orthorhombic Th4N2Bi2SO [C222, #21], +1.5% (100) biaxial strain by DFT-HSE06 => cell length a 5.880 Å, b-axis lattice constant 13.42 Å, unit-cell parameter c 6.021 Å, volumetric mass density 9.943 g/cm^3, average nearest-neighbor distance 2.626 Å, minimum first-shell distance around N 2.465 Å
Sr2La2ZnW2O12 [R-3] by DFT-PBEsol (remark: doubtful) => reciprocal of the direction-averaged inverse hole effective mass 1.680 m0
perfluoromethane phase II, 3 GPa by rVV10 => theoretical direct gap Eg,dir 9.508 eV
tetragonal CHN, 2 GPa by HSE06+D3 => V/N 11 Å3/atom
tetragonal B7NAs6 [I-4m2, #119] by PET-OMat-S (machine-learned potential) => formation energy 0.1 eV atom⁻¹
Mg2ZrRh4Ge [P4/mmm] by DFT-PBEsol => incompressibility 173 GPa
zinc(II) iodide, two-dimensional crystal by DFT-HSE06 => CBM depth below vacuum 3.7 eV
tetragonal MgHg2Be2S5 [I-4m2, #119] by DFT-PBEsol => Debye temperature (elastic) 271.9 K
CdMg7O8 [P3m1] by DFT (LDA) (remark: doubtful: it includes the strain energy of another functional's geometry) => formation energy -2.5 eV atom⁻¹
NiAs-type MgTe [P63/mmc], +3% biaxial strain in the (0001) plane by LDA (VWN) => electron effective mass m* 0.27 m0
monoclinic C4H8N2O4 [C2/m, #12], 4 GPa by HSE06+D3 => V/N 8 Å3/atom [lab value: C4H8N2O4 (C2/m) at ambient pressure: volume = 9.35 Å³/atom (diffraction)]
monoclinic HfTiVTa2C5 [Pm, #6] by DFT-r2SCAN => minimum first-shell distance around V 2.040 Å, longest V–X distance (X = first-shell neighbor) 2.278 Å
orthorhombic NbRu4Al3 [Cmmm, #65], -1.6% (100) biaxial strain by HISS => V/N 13 Å3/atom
monoclinic CrWFe10 [Cm, #8] by PET-OMat-S (machine-learned potential) => incompressibility 132 GPa
Zr2NbPtS8 [Imm2] by HSE06+D3(BJ) => theoretical bandgap 0.0 eV
rhombohedral MoCo3Si4 [R3, #146], +1% (0001) biaxial strain by DFT-PBEsol => average DOS within approximately ±0.2 eV of the Fermi level 0.769 states/eV per atom, total energy per atom referenced to zero strain 2.380 meV/atom, average in-plane stress (tensile positive) 3.187 GPa